DFT results

GLLB-SC run on Hg1 Mg2 S4 Zn1 (space group Cm), +3% biaxial strain in the (010) plane finished: calculated E_gap = 2.32 eV
HSE06 run on Ca2BiNbO6 (space group C2/m), -3% uniaxial strain along [010], other dimensions held finished: calculated E_gap = 2.93 eV
PBEsol+SOC run on Cr4AlN3 (space group P63/mmc) finished: calculated E_gap = 0.00 eV
B1WC run on CaMgSn2O6 (space group Pmn21) finished: calculated E_gap = 3.82 eV
PBEsol run on As1 P1 Sb2 Sc4 (space group P2/m) finished: calculated E_gap = 0.00 eV
PBEsol run on Co4 Mo1 Ru2 W1 (space group Amm2) finished: calculated E_gap = 0.00 eV
HSE06+D3(BJ) run on C₄₀H₆₀N₂O₆ (space group P1̄), at 1 GPa finished: calculated E_gap = 1.72 eV; vs observed: C40H60N2O6 (P-1): optical gap 1.91 eV (film, optical absorption)
HSE12s run on Hf1 Pt2 Se6 (space group C2/m) finished: calculated E_gap = 1.06 eV